According to PBEsol, FeSi₂ [Fm-3m, No. 225] has a volume of 12.7 Å³ per atom. Experimentally, FeSi2 (P4/mmm) has a volume of 12.47 Å³/atom (diffraction). At the PBEsol level, Nb₈Sn₃AuC₄ [Imm2, No. 44] shows a volume of 15.3 Å³ per atom. According to r²SCAN, Ni₃HgAlGa [Pmmm, No. 47] ((001)-plane biaxial strain: -0.5%) has a density of states within about 0.4 eV of the Fermi level of 0.454 states/eV per atom, an energy relative to the unstrained cell of 0.410 meV/atom and a mean in-plane stress, positive in tension of -1.005 GPa. At the PBEsol level, MgHg₃Se₃Te [P3m1, No. 156] (biaxially strained by +3% in the (11-20) plane, cell otherwise fixed) shows an energy relative to the unstrained cell of 15.92 meV/atom and a mean in-plane stress, positive in tension of 2.731 GPa. At the PBEsol level, Nb3Co2Rh [Cm] (at 12 GPa) shows a density of states within about 0.4 eV of the Fermi level of 1.019 states/eV per atom. At the r2SCANh level, SrPbSn₂O₆ [I-42m, No. 121] ((100)-plane biaxial strain: +1.5%) shows an onset of strong absorption (10 per μm) of 4.610 eV, a reflectance at 589 nm of 13.19 %, a refractive index at 589 nm of 2.141, an extinction coefficient at 589 nm of 0.000, a refractive index at 193 nm of 2.370 and an extinction coefficient at 193 nm of 1.145. According to r²SCAN, ScAuGa [P-6m2, No. 187] has a density of states within about 0.2 eV of the Fermi level of 0.514 states/eV per atom and a mean Fermi velocity of 5.217 10⁵ m/s. At the PET-OMAD-S+D3(BJ) (machine-learned potential) level, In4Te2SeS [R3m] shows an elastic constant C44 of 14.89 GPa and a Poisson's ratio (Hill average) of 0.290. At the MACE-MPA-0 (machine-learned potential) level, Sn₅Ge₂Pb₃ [R3m, No. 160] shows a formation energy of 0.17 eV per atom. At the PBEsol level, ZrMnZn₃Hg [R3m, No. 160] (+2.4% [0001] uniaxial strain) shows a lattice constant a of 4.990 Å, a lattice constant c of 13.33 Å, a density of 9.407 g/cm³, a mean distance to the nearest neighbour of 2.643 Å, a shortest distance from Hg to its first shell of neighbours of 2.626 Å and a longest distance from Hg to its first shell of neighbours of 3.005 Å. According to r2SCAN+rVV10, RuW₃Ni₂Ag₂Al₈ [Fmmm, No. 69] has a calculated band gap of 0.00 eV. At the HSE06 level, CsCl-type CoGa ((111)-plane biaxial strain: +0.75%) shows a density of states within about 0.2 eV of the Fermi level of 0.273 states/eV per atom, a mean Fermi velocity of 3.671 10⁵ m/s, an energy relative to the unstrained cell of 1.464 meV/atom and a mean in-plane stress, positive in tension of 2.724 GPa. According to PBEsol+U+SOC, BeMnTe2 [I-42d] has a net magnetic moment of 0.00 μB per atom. According to r²SCAN, LaAu₄In₃ [P4/mmm, No. 123] has a volume of 23.7 Å³ per atom. According to SCAN, full-Heusler VFe₂Al ((001)-plane biaxial strain: -0.5%) has an energy relative to the unstrained cell of 1.091 meV/atom and a mean in-plane stress, positive in tension of -2.943 GPa. According to WC, rocksalt InN [Fm-3m, No. 225] ((001)-plane biaxial strain: -1.6%) has a lowest optical phonon at the zone centre (negative if imaginary) of 227.5 cm⁻¹. According to HSE06, Pb₂CrWO₆ [Fm-3m, No. 225] (+1.6% [110] uniaxial strain) has a calculated band gap of 0.00 eV. At the PBEsol level, LiVS2 [C2/m] shows a volume of 14.4 Å³ per atom. As measured, LiVS2 (P-3m1) has a volume of 15.19 Å³/atom (diffraction). At the HSE06 level, 36H-SiC (+3% [0001] uniaxial strain) shows a volume of 10.5 Å³ per atom. When unstrained SiC (P3m1) is measured, the volume is 10.33 Å³/atom (diffraction). According to PET-OMat-S (machine-learned potential), FePtNi2 [P4/mmm] has a formation energy of -0.17 eV per atom. At the PBEsol level, CrRu2Ir6 [C2/m] shows a bulk modulus of 365 GPa. According to HSE06, PtS [Fm-3m] has a calculated band gap of 0.00 eV. As measured, PtS (P42/mmc) has an optical gap of 0.8 eV (300 K, direct). At the SevenNet-l3i5 (machine-learned potential) level, CaBi2TiO6 [R3] shows a volume of 14.6 Å³ per atom. At the r²SCAN level, HfTi₃C₂N₂ [Pmmm, No. 47] shows a lattice constant a of 3.099 Å, a lattice constant b of 4.342 Å, a lattice constant c of 6.213 Å, a density of 7.431 g/cm³, a mean distance to the nearest neighbour of 2.154 Å and a shortest distance from C to its first shell of neighbours of 2.155 Å. According to HSE06, CaLa₃Au₂Si₂ [P1, No. 1] has a calculated band gap of 0.00 eV. According to rVV10, C8H18N2O4 [C2/m] (at 4 GPa) has a lowest optical phonon at the zone centre (negative if imaginary) of -94.56 cm⁻¹. At the MS2 level, Sc₂HfO [P6₃/mmc, No. 194] shows a density of states within about 0.2 eV of the Fermi level of 0.813 states/eV per atom. At the PBEsol level, Ru7Ge4 [Imm2] shows a volume of 14.1 Å³ per atom. According to OFR2, Pt₃NiTe₈ [R-3m, No. 166] has a calculated band gap of 0.00 eV. At the PBEsol level, wurtzite-derived Zn₂PN₃ shows a hole mass (harmonic mean over directions) of 0.835 m_e. According to PBEsol0, Pb₂Sn₆Se₇S [Cm, No. 8] ((010)-plane biaxial strain: +2%) has a calculated smallest direct gap of 1.587 eV. At the HSE06 level, Mn₂Cr₃GaS₈ [R-3m, No. 166] (remark: not the ground state) shows a formation energy of -1.06 eV per atom.